Calculated properties

## CoPtPdNi in P4mm
PBEsol results
lowest zone-center optical phonon frequency (negative if imaginary): 102.0 cm^-1

## FeB-type lanthanum monosilicide (001), 11.9 Å film
PBE+D3 results
DOS within ~0.2 eV of EF: 0.914 states/eV per atom

## TaMoO4 (001) in P2_1/c, 5.0 Å film
r2SCAN results
remark: doubtful: it includes the strain energy of another functional's geometry
surface energy σ: 1.45 J/m²

## Bi3SbSe3Te3 in Cm, two-dimensional crystal, 1 layer
r2SCAN+D3(BJ) results
remark: doubtful
harmonic average of the effective mass of holes over crystal directions: 0.369 mₑ

## CoNi3Si8 in Pm-3m, neutral Co-on-Si antisite defect (Co_Si), 24-atom cell, from the pure elements
MACE-MPA-0 (machine-learned potential) results
ΔEf: 0.26 eV

## cementite-type Pd3P
PBE results
remark: doubtful: it includes the strain energy of another functional's geometry
formation enthalpy: -0.41 eV/atom

## scheelite-type RbTcO4 in I41/a, (001) surface, 6.5 Å film
PBEsol results
E_vac − E_CBM: 3.79 eV

## romarchite (stannous oxide)
r2SCAN+rVV10 results
mean atomic volume: 17.2 Å³/atom
expt.: volume 18.13 Å³/atom (296 K, diffraction)

## niobium monoboride, slab cut parallel to the (001) plane, about 8 Å thick
PBE results
work function Φ: 3.44 eV

## scandium orthotantalate in Cmmm
PBE0 results
calculated minimum direct band gap: 4.974 eV

## ordered CdS0.8Se0.2 in R3m, neutral vacant S site (Va_S) (site 1 of 4), 30-atom cell
RPBE results
calculated widest gap in the density of states around EF: 1.212 eV
calculated energy of the lowest unoccupied state relative to the highest occupied state: 1.212 eV

## SnGe4STe4 (010) in Cm, 6.3 Å film
HSE06@PBE results
calculated energy gap: 1.03 eV